Calculated properties

Formula & Space group & Case & Method & Remark & Result & experiment \\
\hline
hexagonal close-packed magnesium & - & - & EAM (force field) & without LO-TO splitting & highest zone-center phonon frequency 321 cm-1 & highest zone-centre phonon 7.23 THz (hcp, 290 K, Γ3+ mode, from force-constant fit to measured phonon data) \\
monoclinic Ag6BiSbO8 & No. 3 & - & DFT-PBEsol & - & computed band gap 0.0 eV & - \\
rhombohedral ordered ScGa0.5Al0.5O3 & No. 146 & - & PW91 & doubtful: it includes the strain energy of another functional's geometry & formation energy -3.1 eV/atom & - \\
tetragonal MnFe2Pd3 & No. 123 & +4.5% shear strain between [001] and [100] & SCAN & - & net magnetic moment 1.9 μB/atom & - \\
Ce3Tl & Pm-3m & +1% biaxial strain in the (001) plane & DFT-PBEsol & - & volume 26 Å³/atom & - \\
bct tin & No. 139 & +2.4% biaxial strain in the (110) plane & DFT-r2SCAN & - & volume 28 Å³/atom & unstrained Sn (I4/mmm): volume 29.51 Å³/atom (diffraction) \\
antiperovskite Ca3SnO & - & - & DFT-r2SCAN & - & shear modulus (Hill average) 51.38 GPa; Young's modulus (Hill average) 120.1 GPa; elastic constant C11 120.6 GPa; elastic constant C12 30.36 GPa; elastic constant C44 56.05 GPa & - \\
Zn3SeTe2 & P3m1 & - & PET-OMat-S+D3(BJ) (machine-learned potential) & - & elastic constant C44 19.71 GPa; Poisson's ratio (Hill average) 0.311; longitudinal speed of sound in a polycrystal 3.842 km/s; transverse speed of sound in a polycrystal 2.013 km/s; elastic Debye temperature 225.3 K & - \\
VTaCSi & R3m & -1.2% biaxial strain in the (0001) plane & DFT-PBE & - & strain normal to the (0001) plane 1.254 % & - \\
TaW3N4 & Amm2 & -1% biaxial strain in the (001) plane & DFT-PBE & - & lattice constant a 2.865 Å; lattice constant b 5.745 Å; lattice constant c 10.09 Å; density 15.77 g/cm³; mean distance to the nearest neighbour 2.195 Å; shortest distance from N to its first shell of neighbours 2.188 Å & - \\
orthorhombic WSbO5 & No. 62 & - & SevenNet-l3i5 (machine-learned potential) & - & lowest optical phonon at the zone centre (negative if imaginary) -110.5 cm⁻¹ & - \\
orthorhombic TiTaNb5Ru7 & No. 38 & - & DFT-r2SCAN & - & density of states within about 0.4 eV of the Fermi level 0.777 states/eV per atom & - \\